Computed values

LDA predicts that NiGe₂F₆ in C2/m has a calculated bandgap of 1.1 eV. rSCAN gives SrO₂ in I4/mmm (at 12 GPa) a calculated bandgap of 3.3 eV. SCAN+rVV10 predicts that LiRhSe₂ in P3̄m1 (at 4 GPa) has a calculated bandgap of 0.6 eV. DD-RSH-CAM predicts that HfSeS₄ in P2/m has a calculated bandgap of 1.4 eV. GGA-PBEsol predicts that Rb₂O₈IBr in I4̄m2 (at 7.5 GPa) has a calculated bandgap of 2.3 eV. r²SCAN gives Zn4NiAuGa2 in P4/mmm (on the lattice of Zn4NiCuGa2) a calculated bandgap of 0.0 eV. GGA-PBEsol predicts that Pb₂TiO₄ in I4/mmm (with the lattice vectors of Ca₂TiO₄) has a calculated bandgap of 0.8 eV. sX-LDA predicts that Ag2MnCl4 in I-4 has a calculated bandgap of 3.7 eV. PBEsol+DMFT predicts that TaCoSi in Pnma has a calculated bandgap of 0.0 eV. HSE06+D3 predicts that alpha-KrF2 in I4/mmm (at 2 GPa) has a calculated bandgap of 5.2 eV. HSE06 predicts that Hf₂NbSe₃Te₃ in P3m1 (+2% (0001) biaxial strain, out-of-plane dimension fixed) has a calculated bandgap of 0.0 eV. LDA predicts that V₃NbAl₂N₂ in P3m1 has a calculated bandgap of 0.0 eV. GGA-PBEsol gives SrSnO₃ in P6₃mc (at 15 GPa) a calculated bandgap of 2.8 eV. In experiments on SrSnO3 (Pnma) at ambient pressure, the band gap is 3.9 eV (powder, 295 K, UV-Vis-NIR reflectance). HSE06 predicts that Cd2PtO4 in Cmmm (on the lattice of Ca2PtO4) (remark: doubtful) has a calculated bandgap of 1.7 eV. HSE06 predicts that Ge2Bi2Te5 in P1 (P1 order with 61% unlike pairs) has a calculated bandgap of 0.6 eV. HISS+SOC gives UCd₂O₅ in C2/c (ε_biax = +2% in the (001) plane) a calculated bandgap of 4.4 eV.